Calculated properties

PBE run on Al5InAs6 (Cm), (010) surface, 6.1 Å film finished: E_vac − E_VBM = 5.30 eV
r²SCAN run on orthorhombic MgSiN2 (Pna21), (010) surface, 6.5 Å film finished: E_vac − E_VBM = 5.58 eV
HSE06@PBE run on rhombohedral B₂CSe (R3m), sheet, 1 layer thick (remark: doubtful) finished: E_vac − E_VBM = 4.21 eV
LDA run on monoclinic BiBr₃ (bismuth(III) bromide) (C2/m), sheet, 2-layer-thick film finished: E_vac − E_VBM = 6.98 eV
PBEsol run on Na2Be2O3 (P21/c), (001) surface, 4.9 Å film finished: E_vac − E_VBM = 4.73 eV
HSE06 run on rutile (titanium(IV) oxide), (110) slab, 9.6-Å-thick slab finished: E_vac − E_VBM = 8.49 eV [lab value: ionisation energy 7.67 eV (single crystal, (110) face, UPS work function plus XPS valence-band edge)]
PBE run on tetragonal LaOCl (P4/nmm), (100) surface, 10.2 Å film finished: E_vac − E_VBM = 5.32 eV
PBEsol run on PbZnPF (P4/nmm), (100) surface, 4.0 Å film finished: E_vac − E_VBM = 4.50 eV
HSE06 run on rhombohedral Bi₂Te₃ (dibismuth tritelluride) (R3̄m), sheet, 1 layer thick finished: E_vac − E_VBM = 5.74 eV [lab value: Bi2Te3 (R-3m): ionisation energy 5.3 eV (photoemission threshold)]
PBE run on Ga₂In₆S₃Se₅, sheet finished: E_vac − E_VBM = 6.02 eV
PBEsol run on cubic GeTe (Fm-3m), (100) surface, 18.0 Å film (remark: doubtful: the cells may differ in a second way, such as a distortion that only some of them made, so their differences needn't come from the stated change) finished: E_vac − E_VBM = 4.33 eV
HSEsol run on 4H-carbon, (0001) slab, 12.4-Å-thick slab passivated with hydrogen finished: E_vac − E_VBM = 3.99 eV